Task: estimate the HSE12s result for a substitutional Y impurity at the Sr site in Sr₂ScPd₇P₃ (No. 119) (1 in 4).
Answer: density of states within about 0.4 eV of the Fermi level 0.290 states/eV per atom

Q: What does r2SCAN+SOC give for a (112̄0)-oriented AuPd₂InSn₂ surface (No. 164) (6.8 Å film)?
A: The density of states within about 0.2 eV of the Fermi level is 0.369 states/eV per atom.

Task: estimate the PET-OMAD-S (machine-learned potential) result for the (100) surface of K2CdSnS4 (I-4) (10.9 Å film).
Answer: surface energy 0.22 J/m2

Q: What does r2SCAN+rVV10 give for a neutral Li-on-Pb antisite in beta-LiPb (Pm-3m) (32-atom cell, Pb-rich)?
A: The formation energy is 0.61 eV.

Task: estimate the PBEsol result for CrRhPt₁₄ (No. 123).
Answer: lattice constant a 5.514 Å and lattice constant c 7.771 Å

Task: estimate the AM05 result for Ag substituting for Rh in ScRhPtSn (I-4m2) (1 in 8).
Answer: density of states within about 0.4 eV of the Fermi level 0.537 states/eV per atom

Task: estimate the r2SCAN result for the (100) surface of Cs3TaO4 (I-42m) (6.1 Å film).
Answer: surface energy 0.19 J/m2

Q: What does HSE06 give for Cd substituting for In (next to 1 P and 3 Sb) in In2Al3P3Sb2 (R3m) (1 in 8) (remark: doubtful: it includes the strain energy of another functional's geometry)?
A: The substitution energy is 0.10 eV.

Task: estimate the PBEsol result for Y₃Co₂Sn₃ (No. 12).
Answer: volume 21.6 Å³/atom

Task: estimate the HSE06@PBE result for a neutral vacant S site (3-fold site) in a sheet of Sb₂S₃ (30-atom cell) (remark: doubtful).
Answer: electron affinity 3.95 eV

Task: estimate the HSE06 result for a (110)-oriented Ta₄Nb₂C₅ surface (No. 12) (9.0 Å film).
Answer: calculated band gap 0.00 eV

Task: estimate the HSE06 result for Pd₅Au₂Cu (No. 139).
Answer: density of states within about 0.4 eV of the Fermi level 0.559 states/eV per atom

Q: What does LDA give for a substitutional Pb impurity at the Na site in N-phase NaNbO₃ (1 in 8) (remark: doubtful: it includes the strain energy of another functional's geometry)?
A: The substitution energy is 1.82 eV.

Task: estimate the PBEsol result for a neutral Ba interstitial in Ba8Bi5Se (I-4) (28-atom cell).
Answer: density of states within about 0.4 eV of the Fermi level 0.080 states/eV per atom

Q: What does r2SCAN+D3(BJ) give for Rh substituting for Zn in chalcopyrite ZnSnP2 (I-42d) (1 in 10)?
A: The substitution energy is 1.27 eV.

Task: estimate the SCAN+rVV10 result for MgPdGa (I4mm).
Answer: density of states within about 0.4 eV of the Fermi level 0.272 states/eV per atom

Q: What does SevenNet-l3i5 (machine-learned potential) give for Cr2B (I4/mcm)?
A: The volume is 9.4 Å³/atom.
Measurements on Cr2B (I4/mcm) find a volume of 9.67 Å³/atom (diffraction).

Task: estimate the PBEsol result for the (10-10) surface of Hf2ZrMo3N6 (P-62m) (13.2 Å film).
Answer: surface energy 2.36 J/m2

Task: estimate the MACE-MPA-0 (machine-learned potential) result for a substitutional Cl impurity at the O site in RuO₃ (No. 182) (1 in 18).
Answer: substitution energy 0.31 eV

Q: What does EAM (force field) give for a (110)-oriented Ta₈Co surface (No. 139) (20.3 Å film)?
A: The surface energy is 2.04 J/m2.

Q: What does HSE06 give for a (112̄0)-oriented ordered Cd₀.₅Hg₀.₅S surface (No. 156) (6.2 Å film)?
A: The ionization energy is 6.47 eV.

Task: estimate the PET-OMAD-S (machine-learned potential) result for a (110)-oriented FeSi₂ surface (No. 225) (7.6 Å film).
Answer: surface energy 1.77 J/m2

Task: estimate the r2SCAN result for AlInGa₂P₃Sb (No. 6).
Answer: mean distance from In to its 4 nearest neighbours 2.551 Å and mean distance from Al to its 4 nearest neighbours 2.396 Å

Q: What does r2SCAN+SOC give for a substitutional Re impurity at the Mo site in MoPt₂Cu (No. 123) (1 in 8)?
A: The substitution energy is 0.47 eV.

Q: What does HSE06 give for a substitutional Na impurity at the Ca site in ilmenite-type CaSnO₃ (1 in 8)?
A: The calculated widest gap near the Fermi level is 4.438 eV, the calculated gap between filled and empty levels is 0.141 eV, the net spin moment of the cell is 1 μB and the largest spin moment on one atom is 0.111 μB.
When undoped CaSnO3 (R-3) is measured, the band gap is 4.4 eV (powder, optical absorption).

Q: What does LDA give for a substitutional Li impurity at the Cu site in UCuAs₂ (No. 129) (1 in 8) (remark: doubtful: it includes the strain energy of another functional's geometry)?
A: The substitution energy is -0.69 eV.

Task: estimate the r2SCAN result for a (001)-oriented V₁₁Ru surface (No. 71) (12.5 Å film).
Answer: mean distance to the nearest neighbour 2.503 Å, distance between the film's outermost nuclei 10.42 Å and shortest distance between two atoms 2.457 Å

Task: estimate the MACE-MPA-0 (machine-learned potential) result for Y₆MnAs₂ (No. 189).
Answer: formation energy -0.62 eV/atom

Q: What does PBEsol give for Pb4Zr3TiO12 (Cm)?
A: The shear modulus (Hill average) is 44.59 GPa, the Young's modulus (Hill average) is 119.5 GPa and the Poisson's ratio (Hill average) is 0.340.

Q: What does SCAN+rVV10 give for La6NSe3S2 (C2/m)?
A: The density of states within about 0.4 eV of the Fermi level is 0.404 states/eV per atom.

Q: What does PBEsol+U give for LaCrF6 (Fm-3m) (remark: doubtful)?
A: The mean electron effective mass is 1.87 m_e.

Q: What does vdW-DF give for a neutral vacant Sb site (next to 4 Ag and 2 Sn) in AgSn₄Sb₅ (No. 139) (50-atom cell, from the pure elements) (remark: doubtful: it includes the strain energy of another functional's geometry)?
A: The formation energy is 0.02 eV.